Simulation summary

* ordered BaCa$_{4}$Zn$_{0.5}$Cd$_{0.5}$ (I4/mmm): HSE12s density of states within about 0.4 eV of the Fermi energy 0.950 states/eV per atom
* monoclinic HfO2 (P21/c): GW (G0W0 from r²SCAN) calculated minimum direct energy gap 5.911 eV [lab value: smallest direct gap = 5.61 eV (monoclinic, powder, 300 K, diffuse reflectance)]
* Ta2WTi2C5 (P3m1): optB88-vdW (remark: doubtful: it includes the strain energy of another functional's geometry) formation energy from the elements -0.28 eV per atom
* Y2PdAg (P4/mmm): optPBE-vdW min. optical phonon freq. at Γ (imag. as negative) 80.14 1/cm
* SrPb$_{2}$Bi (P4/mmm): r²SCAN cell volume per atom 31.8 A^3/atom
* Sr$_{2}$ThLi$_{2}$S$_{5}$ (C2/m): GGA-PBEsol min. optical phonon freq. at Γ (imag. as negative) 68.97 1/cm, ε$_{∞}$ (isotropic average) 5.557, long-wavelength refractive index n$_{∞}$ averaged over polarisation directions 2.357
* ordered Ga$_{0.75}$Al$_{0.25}$P$_{0.75}$Sb$_{0.25}$ (Amm2): HSE (remark: without LO-TO splitting) highest-frequency Γ mode without LO–TO splitting 398 1/cm
* ordered Cs$_{0.5}$K$_{0.5}$Br$_{0.5}$I$_{0.5}$ (R3m), +2% axial strain in the [0001] direction: r²SCAN static dielectric constant 5.2
* PdAuAgIn (P4$_{2}$/mmc): SevenNet-0 (machine-learned potential) formation energy from the elements -0.27 eV per atom
* TaVWRu (P4mm), -3% axial strain in the [110] direction: GGA-PBEsol min. optical phonon freq. at Γ (imag. as negative) 112.4 1/cm
* In$_{2}$PbBr$_{2}$I$_{2}$ (C2/m), under biaxial strain of +0.8% in the (100) plane: GGA-PBEsol min. optical phonon freq. at Γ (imag. as negative) 26.67 1/cm, ε$_{∞}$ (isotropic average) 7.249, long-wavelength refractive index n$_{∞}$ averaged over polarisation directions 2.692
* YNi$_{2}$Si$_{2}$ (I4/mmm), under biaxial strain of -1% in the (110) plane: LDA density of states within about 0.2 eV of the Fermi energy 0.599 states/eV per atom, total energy per atom referenced to zero strain 2.389 meV per atom, half-trace of the in-plane stress tensor (compression negative) -2.717 GPa